Simulation summary

Formula	Symmetry	System	measured	Functional	Result
Te3Tl2	#9	-	Te3Tl2 (C2/c): band gap 0.68 eV	r²SCAN+D4	computed minimum vertical gap between the valence and conduction bands 0.88 eV
RuO2	Pa-3	-	-	revTPSS	spin moment per Ru atom 0.00 μB
Ag2O4W	#34	r²SCAN-relaxed geometry	optical gap 3.22 eV (at an unstated temperature, on a commercial sample)	r²SCAN0	computed band gap 3.93 eV
In2Li2S6Si	#9	r²SCAN-relaxed geometry	band gap 3.61 eV	r²SCAN with spin-orbit coupling	computed minimum vertical gap between the valence and conduction bands 2.65 eV
columbite MgNb2O6	-	-	volume 11.31 Å³/atom (diffraction)	revPBE	average volume per atom 11.9 Å3/atom
α-GaN	-	r²SCAN-relaxed geometry	electronic permittivity 5.35 (wurtzite, high-frequency)	r²SCAN with independent particles and r²SCAN's gap	ε∞ 5.37
AlO3Y perovskite	-	-	AlO3Y (P63/mmc): volume 12.34 Å³/atom (diffraction)	DFT-r2SCAN	average volume per atom 10.2 Å3/atom
NaCl-type SrTe	-	-	smallest direct gap 3.6 eV (optical spectroscopy)	RPBE	computed minimum vertical gap between the valence and conduction bands 2.67 eV